{"compound": "rock-salt RbH", "method": "GGA-PBEsol", "volume [Å³ per atom]": 25.8, "lab value": "volume 27.50 Å³/atom (diffraction)"}
{"compound": "ZnHgI4", "space_group": "#115", "method": "LDA", "volume [Å³ per atom]": 33.4}
{"compound": "CsRbSnBr6", "space_group": "F-43m", "method": "revTPSS", "volume [Å³ per atom]": 36.9}
{"compound": "ZrAgZnC2", "space_group": "I-4m2", "method": "r²SCAN+D3(BJ)-ATM", "volume [Å³ per atom]": 18.8}
{"compound": "HfZrTa2O8", "space_group": "#82", "method": "GGA-PBEsol", "volume [Å³ per atom]": 10.8}
{"compound": "orthorhombic PtSi", "space_group": "Pnma", "method": "r²SCAN", "volume [Å³ per atom]": 15.1, "lab value": "volume 14.79 Å³/atom (diffraction)"}
{"compound": "CoCu2", "space_group": "#139", "method": "GGA-PBEsol", "volume [Å³ per atom]": 11.1}
{"compound": "Ca2MgPdZn", "space_group": "Imm2", "method": "GGA-PBEsol", "volume [Å³ per atom]": 23.2}
{"compound": "LiH2OCl", "space_group": "#63", "method": "SevenNet-0 (machine-learned potential)", "volume [Å³ per atom]": 11.5, "lab value": "volume 11.10 Å³/atom (diffraction)"}
{"compound": "Bi2Sb2Se3Te2S", "space_group": "#8", "method": "SevenNet-l3i5+D3(BJ) (machine-learned potential)", "volume [Å³ per atom]": 28.3}
{"compound": "TiCl4", "space_group": "P2/c", "method": "PET-OMat-S+D3(BJ) (machine-learned potential)", "volume [Å³ per atom]": 24.9, "lab value": "TiCl4 (P21/c): volume 29.62 Å³/atom (150 K, diffraction)"}
{"compound": "Sn2Si3C2Ge3", "space_group": "#160", "method": "SevenNet-l3i5 (machine-learned potential)", "remark": "doubtful: it relaxed to a cell whose proportions differ from the given one's by over 8%", "volume [Å³ per atom]": 18.8}
{"compound": "LiZnP", "space_group": "F-43m", "method": "MACE-MPA-0 (machine-learned potential)", "volume [Å³ per atom]": 15.9, "lab value": "volume 16.08 Å³/atom (diffraction)"}
{"compound": "orthorhombic WTe2", "method": "PBE+D3(BJ)", "volume [Å³ per atom]": 24.8}
{"compound": "La4Sn3", "space_group": "#220", "method": "GGA-PBEsol", "volume [Å³ per atom]": 32.3}
{"compound": "CdZn4Se5", "space_group": "#119", "method": "PET-MAD-S 1.6 (machine-learned potential)", "volume [Å³ per atom]": 23.9}